DFT results

PET-OMat-S (machine-learned potential) run on C16 Zr2Ni in I4/mcm finished: ΔEf = -0.33 eV per atom; vs experiment: formation enthalpy = -93.61 kJ/mol, or -0.3234 eV/atom (298 K, direct synthesis calorimetry)
GGA-PBEsol run on PtPdSi2 in Pmc21, (010) surface, 12.1 Å film finished: E_vac − EF = 4.85 eV
GGA-PBE run on ScNaKCsF6 in Pmmm, No. 47 finished: ΔEf = -3.26 eV per atom
PET-MAD-S 1.6 (machine-learned potential) run on TiHfSi4 in Amm2, No. 38 finished: atomic volume = 15.1 Å³/atom
PBE+D3(BJ) run on SnTiS3Te in P3m1, No. 156, neutral missing titanium atom, 24-atom supercell finished: density of states within about 0.4 eV of the Fermi energy = 0.186 states/eV per atom
GGA-PBE run on Hf3ZrO8 in P-42m finished: computed maximum bandgap in the neighbourhood of the Fermi energy = 4.440 eV, computed E_gap (HOMO-LUMO) = 4.440 eV
GGA-PBEsol run on CoAl in R-3m, (10-10) surface, 3.9 Å film finished: surface energy per unit area = 1.94 J m-2
PBE+D3(BJ) run on CuBi in P63/mmc, (10-10) surface, 3.8 Å film finished: computed electronic band gap = 0.00 eV; vs experiment: bulk CuBi (NiAs type, P63/mmc): band gap = 0 eV (a metal, no gap)
r²SCAN run on half-Heusler NiScSb, neutral missing scandium atom, relative to the pure elements, supercell of 24 atoms finished: E_f = 4.02 eV
r²SCAN run on Al2AsSb in P1, No. 1, silicon dopant on an arsenic site (site 3 of 3), substituted fraction x = 1/6 (remark: doubtful: it includes the strain energy of another functional's geometry) finished: substitution energy E_sub = 1.98 eV
PBE+D3(BJ) run on CuP2 in P21/c, (001) surface, 10.5 Å film (remark: doubtful: it includes the strain energy of another functional's geometry) finished: surface energy per unit area = 1.59 J m-2
HSE run on Al3Sc5N8 in C2/m, No. 12, neutral missing aluminum atom (site 2 of 2), 32-atom supercell (remark: doubtful: the moment doesn't fit the electron count, so bands are partly filled on this k-mesh) finished: computed maximum bandgap in the neighbourhood of the Fermi energy = 0.991 eV, computed E_gap (HOMO-LUMO) = 0.000 eV, total spin moment per cell = 2 Bohr magnetons, max. atomic spin moment ms = 0.295 Bohr magnetons
GGA-PBE run on IrRu in P4/mmm, No. 123, neutral ruthenium antisite on the iridium site, Ru-rich case, periodic cell with 32 atoms finished: E_f = 0.10 eV
GGA-PBEsol run on FeMnTe2 in P-3m1, No. 164 finished: total magnetic moment per atom = 1.21 Bohr magnetons per atom
GGA-PBE run on B3N2As in C2/m, No. 12, (100) surface plane, d_slab = 10.8 Å finished: E_vac − EF = 4.91 eV
SevenNet-l3i5+D3(BJ) (machine-learned potential) run on sodium metabismuthate in R-3c, No. 167 finished: ΔEf = -1.19 eV per atom